DFT results

1. ZrVGe (space group P4/nmm, #129): vdW-DF2 volume 18.0 A^3/atom
2. La3LuO6 (space group P3m1, #156): DFT (r2SCAN) volume 15.5 A^3/atom
3. GaAlP2 (space group R3m), +0.75% biaxial strain in the (0001) plane: GFN1-xTB (tight binding) volume 22.1 A^3/atom
4. VReP2 (space group P-3m1, #164): DFT (r2SCAN) volume 13.5 A^3/atom
5. ordered Ta0.5Nb0.5VN2 (space group Pmm2, #25): DFT (PBEsol) volume 9.6 A^3/atom
6. Te (space group Fmmm, #69): r2SCAN+D3(BJ) volume 31.1 A^3/atom [experiment: Te (P3121): volume = 33.99 Å³/atom (diffraction)]
7. CsGaSe2 (space group C2/c): DFT (PBEsol) volume 33.3 A^3/atom
8. GeSi6C (space group R3m): HSE12s+SOC volume 18.0 A^3/atom